Calculated properties

| crystal | space group | system | theory | remark | result | experiment |
|---|---|---|---|---|---|---|
| CaScPt<sub>2</sub>Ga<sub>2</sub> | P-3m1, no. 164 | - | DFT (r2SCAN) | - | lattice constant a 4.371 Å; c-axis length 7.011 Å; density 8.797 g cm⁻³; average nearest-neighbor distance 2.706 Å; minimum nearest-neighbour distance 2.524 Å | - |
| akimotoite (MgSiO3) | R-3 | Au substituting for Si, 12.5% Au | hybrid DFT (HSE06) | - | lattice constant a 4.805 Å; c-axis length 13.62 Å; average nearest-neighbor distance at the 6-coordinate dopant site 2.035 Å; change in average atomic volume 3.812 % | - |
| In<sub>2</sub>GaAl<sub>2</sub>As<sub>5</sub> | I-4m2, no. 119 | - | DFT (r2SCAN) | - | lattice constant a 4.126 Å; c-axis length 29.33 Å | - |
| TaWMoCo<sub>9</sub> | R3m, no. 160 | Zr-for-Ta substitution (ZrTa), site fraction 1/4 | DFT (r2SCAN) | - | lattice constant a 5.073 Å; c-axis length 18.42 Å; average nearest-neighbor distance at the 12-coordinate dopant site 2.583 Å; change in average atomic volume 0.527 % | - |
| Hf<sub>5</sub>TiC<sub>6</sub> | P4/mmm, no. 123 | - | DFT (r2SCAN) | - | lattice constant a 3.255 Å; c-axis length 13.75 Å | - |
| Sc<sub>2</sub>Co<sub>6</sub>B | Fm-3m, no. 225 | - | DFT (PBEsol) | - | lattice constant a 7.395 Å | - |
| SiSn | P-3m1 | - | hybrid DFT (HSE06) | - | lattice constant a 4.238 Å; c-axis length 13.88 Å; density 4.517 g cm⁻³; average nearest-neighbor distance 2.533 Å; closest contact distance among atoms other than hydrogen 2.341 Å | - |
| Nb<sub>3</sub>Si<sub>2</sub> | P4/mbm, no. 127 | Ta-for-Nb substitution (TaNb) (6-fold site), site fraction 1/18 | DFT (r2SCAN) | - | lattice constant a 6.726 Å; c-axis length 3.509 Å; average nearest-neighbor distance at the 6-coordinate dopant site 2.655 Å; change in average atomic volume -0.084 % | - |
| CaMg<sub>2</sub>Pd<sub>9</sub> | P4/mmm, no. 123 | - | DFT (r2SCAN) | - | lattice constant a 4.005 Å; c-axis length 11.88 Å | - |
| Ag2ZnGeTe4 | I-4 | V substituting for Ge, 1 in 4 | DFT (r2SCAN) | - | lattice constant a 6.338 Å; c-axis length 12.13 Å; average nearest-neighbor distance at the 4-coordinate dopant site 2.593 Å; change in average atomic volume -0.308 % | - |
| Ti<sub>2</sub>W<sub>2</sub>C<sub>3</sub> | R3m, no. 160 | Hf-for-Ti substitution (HfTi) (3-fold site), site fraction 1/8 | DFT (r2SCAN) | - | lattice constant a 3.065 Å; c-axis length 29.75 Å; average nearest-neighbor distance at the 3-coordinate dopant site 2.175 Å; change in average atomic volume 1.486 % | - |
| Cu<sub>3</sub>Al | Pm-3n, no. 223 | Cd-for-Al substitution (CdAl), site fraction 1/8 | DFT (r2SCAN) | - | lattice constant a 4.640 Å; average nearest-neighbor distance at the 12-coordinate dopant site 2.706 Å; change in average atomic volume 1.970 % | - |
| MnBiS2Br | C2/m | - | hybrid DFT (HSE06) | not the ground state | lattice constant a 12.80 Å; lattice parameter b 3.937 Å; c-axis length 9.592 Å; density 5.610 g cm⁻³; average nearest-neighbor distance 2.593 Å; β (conventional cell) 91.67 ° | a = 12.767, b = 3.947, c = 9.574 Å (on the paper's own axes) |
| majindeite (Mg<sub>2</sub>Mo<sub>3</sub>O<sub>8</sub>) | - | Ag-for-Mo substitution (AgMo), site fraction 1/6 | DFT (r2SCAN) | doubtful: this method may have relaxed the cell to another structure than the given one | lattice constant a 5.918 Å; c-axis length 9.989 Å; average nearest-neighbor distance at the 6-coordinate dopant site 2.245 Å; change in average atomic volume 0.860 % | - |
| SbSI | C2/m, no. 12 | N-for-S substitution (NS), site fraction 1/12 | r²SCAN+D3(BJ) | - | lattice constant a 12.78 Å; lattice parameter b 4.022 Å; c-axis length 8.876 Å; average nearest-neighbor distance at the 3-coordinate dopant site 2.089 Å; change in average atomic volume -1.231 % | - |
| Zn<sub>2</sub>TiO<sub>4</sub> | Imma, no. 74 | - | DFT (r2SCAN) | - | lattice constant a 5.890 Å; lattice parameter b 5.975 Å; c-axis length 8.633 Å | - |
| RuRh<sub>7</sub>Pt<sub>4</sub> | P-3m1, no. 164 | Au-for-Rh substitution (AuRh) (site 4 of 4), doped with 14.3% gold | DFT (r2SCAN) | - | lattice constant a 2.730 Å; c-axis length 27.05 Å; average nearest-neighbor distance at the 12-coordinate dopant site 2.810 Å; change in average atomic volume 2.151 % | - |
| hexagonal La<sub>2</sub>O<sub>3</sub> | P-3m1, no. 164 | Er-for-La substitution (ErLa), site fraction 1/18 | DFT (PBEsol) | - | lattice constant a 3.893 Å; c-axis length 6.020 Å; average nearest-neighbor distance at the 7-coordinate dopant site 2.416 Å; change in average atomic volume -1.007 % | - |
| rock-salt ScS | - | Bi-for-Sc substitution (BiSc), site fraction 1/27 | DFT (r2SCAN) | - | lattice constant a 5.268 Å; change in average atomic volume 3.467 % | - |
| MgSc<sub>3</sub>Ru<sub>2</sub> | P4/mmm, no. 123 | - | DFT (r2SCAN) | - | lattice constant a 3.247 Å; c-axis length 10.77 Å; density 5.283 g cm⁻³; average nearest-neighbor distance 2.818 Å; average nearest-neighbor distance around Sc (CN = 4) 2.747 Å | - |
| Ti3WCo2 | P4/mmm | - | DFT (r2SCAN) | - | lattice constant a 3.040 Å; c-axis length 9.054 Å; density 8.838 g cm⁻³; average nearest-neighbor distance 2.607 Å; minimum nearest-neighbour distance 2.559 Å | - |
| Nb<sub>2</sub>PdSi<sub>2</sub> | P4/mbm, no. 127 | Ti-for-Nb substitution (TiNb), site fraction 1/12 | DFT (r2SCAN) | - | lattice constant a 6.402 Å; c-axis length 3.684 Å; average nearest-neighbor distance at the 6-coordinate dopant site 2.635 Å; change in average atomic volume -0.251 % | - |
| Pb<sub>5</sub>SSe<sub>2</sub>Te<sub>2</sub> | Cm, no. 8 | - | DFT (r2SCAN) | doubtful: the k-mesh, or the interpolation on it, may be too coarse | lattice constant a 14.78 Å; lattice parameter b 4.439 Å; c-axis length 10.91 Å | - |
| SrBi<sub>2</sub>O<sub>4</sub> | R-3m, no. 166 | Pb-for-Bi substitution (PbBi), site fraction 1/8 | r²SCAN+D3(BJ) | - | lattice constant a 3.961 Å; c-axis length 29.53 Å; average distance from the dopant site to its nearest neighbor 2.061 Å; change in average atomic volume -0.261 % | - |
| LaYCu2 | Fm-3m | - | DFT (r2SCAN) | - | lattice constant a 7.122 Å | - |
| cubic DyPd2Sn | Fm-3m, No. 225 | substitutional In impurity at the Sn site (In_{Sn}), 1 out of 8 | DFT (PBEsol) | - | lattice constant a 6.691 Å; average nearest-neighbor distance at the 8-coordinate dopant site 2.897 Å; change in average atomic volume 0.087 % | - |
| ReAgF<sub>6</sub> | R-3, no. 148 | Fe-for-Re substitution (FeRe), site fraction 1/4 | DFT (r2SCAN) | - | lattice constant a 5.208 Å; c-axis length 15.10 Å; average nearest-neighbor distance at the 6-coordinate dopant site 1.905 Å; change in average atomic volume -2.176 % | - |
| D022 VPd<sub>3</sub> | I4/mmm, no. 139 | Ti-for-vanadium substitution (Ti<sub>V</sub>), site fraction 1/8 | DFT (r2SCAN) | - | lattice constant a 3.859 Å; c-axis length 7.785 Å; average nearest-neighbor distance at the 12-coordinate dopant site 2.745 Å; change in average atomic volume 0.413 % | - |
| In<sub>2</sub>Al<sub>2</sub>P<sub>3</sub>Sb | R3m, no. 160 | - | DFT (r2SCAN) | - | lattice constant a 4.115 Å; c-axis length 40.94 Å | - |
| Ga2SeS | P-6m2 | - | r²SCAN+D3(BJ) | - | lattice constant a 3.667 Å; c-axis length 31.67 Å | - |
| In<sub>3</sub>AlN<sub>3</sub>As | P3m1, no. 156 | Sn-for-As substitution (SnAs), site fraction 1/4 | DFT (r2SCAN) | - | lattice constant a 3.632 Å; c-axis length 12.17 Å; average nearest-neighbor distance at the 4-coordinate dopant site 2.629 Å; change in average atomic volume 1.681 % | - |
| RbI3 | Pnma | - | DFT (r2SCAN) | - | lattice constant a 10.91 Å; lattice parameter b 6.741 Å; c-axis length 9.952 Å | a = 10.908, b = 6.655, c = 9.711 Å (crystal structure determination, on the paper's own axes) |